Computed values

- stibnite antimony sulfide in Pnma, orthorhombic, +1.5% biaxial strain in the (100) plane, other dimensions held: HSE06+D3(BJ) computed band gap 1.85 eV; vs experiment: unstrained Sb2S3 (Pnma): band gap 1.68 eV
- beta′-CuZn, +0.75% biaxial strain in the (111) plane: PBEsol average volume per atom 12.5 Å3/atom; vs experiment: unstrained CuZn (Pm-3m): volume 12.77 Å³/atom (diffraction)